crystal & space group & expt. & theory & calculated electronic band gap [eV] \\
\hline
ordered Zn₀.₇₅Mg₀.₂₅S & No. 65 & Zn0.75Mg0.25S (alloy, P63mc): band gap = 3.95 eV (film, 300 K, optical transmission) & HSE & 0.82 \\
TaF₃Br & No. 12 & - & GW (G₀W₀@HSE06) & 4.73 \\